Y2MnIr2Al9 (Cmcm); PBE; magnetic moment: 0.17 μB per atom
rhombohedral PdNi (R-3m); PBEsol; magnetic moment: 0.53 μB per atom
CaCu5-type YCo5, +0.75% biaxial strain in the (0001) plane; PBEsol; magnetic moment: 1.19 μB per atom; vs experiment: unstrained YCo5 (P6/mmm): saturation moment per atom = 1.367 μB
orthorhombic PdMnS2 (Pmm2); PBEsol (remark: not the ground state); magnetic moment: 0.89 μB per atom
tetragonal MnCoPd3Ni3 (P-4m2), -2% biaxial strain in the (001) plane; r²SCAN; magnetic moment: 1.15 μB per atom
trigonal PdAu6CoIn2 (P3m1); AM05 (remark: not the ground state); magnetic moment: 0.17 μB per atom
rutile vanadium dioxide, +0.8% biaxial strain in the (001) plane; PBEsol; magnetic moment: 0.33 μB per atom
cubic TlMn4Ni3O12 (Im-3); r²SCAN; magnetic moment: 0.95 μB per atom
MnFe2 (Fmmm), +4.5% shear strain between [001] and [100]; PBE; magnetic moment: 1.73 μB per atom
fcc nickel, +1.6% uniaxial strain along [001]; LDA; magnetic moment: 0.62 μB per atom; vs experiment: unstrained Ni (Fm-3m): saturation moment per atom = 0.6 μB (bulk)
cubic MoAg6 (Fm-3m), on the lattice of MoHg6; vdW-DF; magnetic moment: 0.60 μB per atom
trigonal CoNiSn (P3m1); r²SCAN; magnetic moment: 0.41 μB per atom
fcc cobalt; LDA; magnetic moment: 1.66 μB per atom; vs experiment: saturation moment per atom = 1.7 μB (close-packed cubic)
RuCoSn2 (P21), +1% biaxial strain in the (010) plane; PBE; magnetic moment: 0.26 μB per atom
trigonal Fe3Co2Ni (P-3m1); rSCAN; magnetic moment: 2.23 μB per atom
cubic Ba2TiMnO6 (Fm-3m); PBE+U (remark: not the ground state); magnetic moment: 0.30 μB per atom